DFT results

SnC in C2/m
functional: GGA-PBE
volume per atom: 17.0 Å3/atom

paraguanajuatite (bismuth(III) selenide), isolated sheet, 2 ML
functional: LDA
IP: 5.74 eV

TaWMo2 in Fm-3m
functional: EAM (force field)
bulk elastic modulus: 254 GPa

wurtzite aluminium phosphide (11-20) surface, 7.8 Å thick film
functional: HSE
calculated Eg (direct): 2.670 eV
experiment: bulk AlP (F-43m): smallest direct gap 3.62 eV

Ca3GeO in Imma, Sb substituting for Ge, 1-in-6 replacement
functional: r²SCAN
calculated largest gap near EF: 0.368 eV
calculated energy gap between occupied and unoccupied states: 0.000 eV
experiment: undoped Ca3GeO (Imma): band gap 0.8 eV (powder, diffuse reflectance)

cubic indium(III) phosphide in F-43m
functional: HSEsol
calculated band gap: 1.39 eV
experiment: band gap 1.35 eV (cubic (-43m))

ZrSnSTe3, isolated sheet
functional: SevenNet-l3i5 (machine-learned potential)
heat of formation: -0.61 eV per atom

ThIrCd in P-62m
functional: r²SCAN
volume per atom: 22.4 Å3/atom

Rh3Co2Al5 in C2/m, (100) surface, 18.0 Å film
functional: GGA-PBE
calculated band gap: 0.00 eV

perovskite yttrium chromite
functional: MACE-MPA-0+D3(BJ) (machine-learned potential)
remark: not the ground state
volume per atom: 11.3 Å3/atom

InGaSSe in R3m, Cl substituting for S (next to 3 In), 1 in 8
functional: r²SCAN+D3(BJ)
substitution energy: 0.76 eV

LuS, (001) film, about 11 Å thick, with Zr for the outermost Lu
functional: GGA-PBEsol
WF: 3.25 eV

ScAlN2 (11-20) surface in R3m, 6.6 Å thick film
functional: GGA-PBE
calculated Eg (direct): 1.942 eV

Co3Si in P6_3/mmc
functional: GGA-PBE
DOS within ~0.2 eV of EF: 1.118 states/eV per atom

AgGaNBr in R3m, Ge substituting for Ga, 1-in-7 replacement
functional: GGA-PBE
remark: doubtful: it includes the strain energy of another functional's geometry
substitution energy: 1.39 eV

Al3P2As (010) surface in Imm2, 5.9 Å thick film
functional: TPSS
IP: 5.39 eV

InGaAsSb in Pmm2
functional: SevenNet-l3i5+D3(BJ) (machine-learned potential)
volume per atom: 28.6 Å3/atom

lithium chloride in R-3m, S substituting for Cl, +1% equibiaxial strain parallel to (111), S doping level 3.7%
functional: PBE+D4
total spin moment ms of the cell: 1 Bohr magnetons
highest spin magnetic moment among all atomic sites: 0.852 Bohr magnetons

HfZrSiGeO8 in I-4m2
functional: GGA-PBEsol
electron effective mass m*: 1.39 m0

rock-salt cadmium sulphide, Hg substituting for Cd, 1-in-16 replacement
functional: MACE-MPA-0 (machine-learned potential)
substitution energy: 1.15 eV

calcium fluoride in I4/mmm, with +1% equibiaxial strain applied parallel to (001)
functional: GGA-PBE
lattice parameter along the a axis: 3.939 Å
lattice parameter c: 5.487 Å

ZrPtSi in F-43m, (110) surface, 10.7 Å film
functional: HSE06@PBE
remark: doubtful: the step to a band edge, which was taken from another method's bands, may not hold here
calculated band gap: 0.33 eV

corundum-type In2O3 in R-3c, (0001) surface, 7.3 Å film
functional: HSE06@PBE
IP: 7.63 eV
experiment: In2O3 (Ia-3): ionisation energy 8.15 eV

magnesium germanium arsenide in Pna2_1
functional: SCAN
remark: doubtful: it includes the strain energy of another functional's geometry
heat of formation: -0.33 eV per atom